Calculated properties

With r2SCAN, we obtain for the (110) surface of Sr4GeN4 (space group C2/c) a surface energy of 0.86 J/m2.
Calculations on Hf2O (space group Pnnm) with Meep, on r2SCAN yield a 365 nm extinction ratio as a wire-grid polarizer of 26.6 dB and a wire-grid transmittance T at λ = 365 nm of 66 %.
With r2SCAN, we obtain for the (301) surface of Hf2Ni (space group I4/mcm) (no spin) a surface energy of 2.20 J/m2.
With r2SCAN, for the best-conducting or the mean polarisation, we obtain for Heusler Co2FeGe (space group Fm-3m) a ħω_p of the lowest plasmon (most conductive polarisation or polarisation average) of 1.22 eV.
With r2SCAN+rVV10, we obtain for the (10-10) surface of Sc2InC (space group P63/mmc) a surface energy of 1.38 J/m2.
With r2SCAN+rVV10, we obtain for Ge3MoO6 (space group C2/c) an average volume per atom of 15.2 Å3/atom.
With r2SCAN, we obtain for Ca2ZnGa3 (space group Cm) a bulk elastic modulus of 56 GPa.
With r2SCAN's bands fitted to HSE06's (with spin-orbit coupling), we obtain for Zn3SeS2 (space group Fdd2) an Eg of the adopted band structure in HSE06 with spin-orbit interaction of 2.98 eV.
Calculations on Y2Ni2Hg (space group Immm) with r2SCAN yield an E_form of -0.43 eV/atom.
With r2SCAN, we obtain for Pa3Si (space group Pm-3m) a theoretical band gap Eg of 0.00 eV.
With r2SCAN, we obtain for the (201) face of ZrPd6Zn (space group P4/mmm) a surface energy of 1.61 J/m2.
Calculations on BaSc2Se4 (space group Fd-3m) with DD-r2SCANH with spin-orbit coupling yield a theoretical band gap Eg of 2.78 eV.
Calculations on Y3PdAl3Ge2 (space group P-62m) with isotropic Eliashberg theory in r2SCAN yield a superconducting critical temperature Tc from the isotropic Eliashberg equations of 0.8 K.
With r2SCAN, we obtain for Y3SbSe2 (space group Immm) a bulk elastic modulus of 75 GPa.
Calculations on CuAl2O4 (space group I41/amd) with Boltzmann equation in r2SCAN+U (remark: without scattering by spins) yield a κ_lat anisotropy ratio (max/min) at room temperature from BTE calculations using r2SCAN with a Hubbard U correction of 1.15, a r2SCAN+U BTE phonon thermal conductivity κph in the direction of poorest heat conduction at room temperature of 6.19 W/m-K, an average lattice thermal conductivity at room temperature from the Boltzmann transport equation with r2SCAN+U of 6.49 W/m-K and a mean phonon thermal conductivity κph at room temperature and 50 nm grain size calculated using r2SCAN with a Hubbard U correction of 4.6 W/m-K.
With r2SCAN+U, we obtain for Pb2V3O9 (space group Cc) an E_form of -2.17 eV/atom.
Calculations on the (031) face of BaZn2(BO3)2 (space group P212121) with r2SCAN (remark: perhaps lowered by a distortion) yield a surface energy of 0.81 J/m2.
With r2SCAN, we obtain for SrPtGe2 (space group Cmcm) an RMS Fermi velocity vF,rms of 6.87 10⁵ m/s, a plasma frequency for light polarized along a of 4.78 eV, an ωp (E ∥ b) of 3.70 eV and a c-axis plasma frequency of 4.60 eV.
With r2SCAN, we obtain for Fe6BP (space group C2) a net spin moment of 1.81 Bohr magnetons per atom.
With HSE06, we obtain for Ag2InGaS4 (space group I-42m) a theoretical band gap Eg of 1.53 eV.
Calculations on YPd2O4 (space group I41/a) with r2SCAN yield an average volume per atom of 11.8 Å3/atom.
Calculations on Ca14CuCdO16 (space group Pmmm) with r2SCAN+U yield a bulk elastic modulus of 117 GPa.
Calculations on ZnAlBS4 (space group I-4) with r2SCAN yield a net spin moment of 0.00 Bohr magnetons per atom.
With strained cells' stresses (r2SCAN+rVV10), we obtain for BeGeAs2 (space group I-42d) a longitudinal elastic modulus (AMSET input) of 157 GPa.
With r2SCAN, we obtain for Ba2Pd2Sn (space group Fdd2) an average volume per atom of 28.6 Å3/atom.
With derived from AMSET without the carriers' screening of phonons (r2SCAN's bands fitted to HSE06's, with spin-orbit coupling), and from the phonons' Boltzmann equation (r2SCAN), we obtain for Na3SbO4 (space group P2/c) a figure of merit zT at 900 K and optimal electron doping, with κl scaled from its 300 K value of 0.119.
In experiments on In6WO12 (R-3), the volume is 12.19 Å³/atom (diffraction). Calculations on In6WO12 (space group R-3) with r2SCANh yield an average volume per atom of 12.2 Å3/atom.
Calculations on the (010) face of SrPdIn2 (space group Cmcm) with r2SCAN yield a surface energy of 0.66 J/m2.
Calculations on the (101) face of Fe2C (space group Pnnm) with r2SCAN yield a vacuum work function of 4.27 eV.
Calculations on MnFe2Ga3 (space group Cmmm) with r2SCAN+DMFT at 600 K with a fixed double counting yield a daylight transmittance of a 10 nm film of the metal from dynamical mean-field theory of 25 %, a band gap in the paramagnetic state (DMFT optics) of 0.0 eV, a ∫σ_DMFT(ω)dω/∫σ_band(ω)dω for ħω below 0.5 eV of 43 %, a DMFT absorption coefficient at 5000 nm of 24.2 per μm, a reflectance at a wavelength of 5000 nm from dynamical mean-field theory of 81 % and a solar-weighted absorptance of a smooth, flat surface from dynamical mean-field theory of 44.8 %.
Calculations on Ti5C4N (space group R-3m) with anisotropic Eliashberg theory in r2SCAN yield an anisotropic Eliashberg Tc with the r2SCAN functional (incl. SOC correction, if any) of 0.6 K.
With r2SCAN, we obtain for Nb4ZnSi (space group P4/mcc) a density ρ of 7.80 g/cc, an energy above the convex hull of competing phases of 48 meV per atom, an E_coh of 5.66 eV/atom and a density of states at the Fermi energy of 0.64 per eV per atom.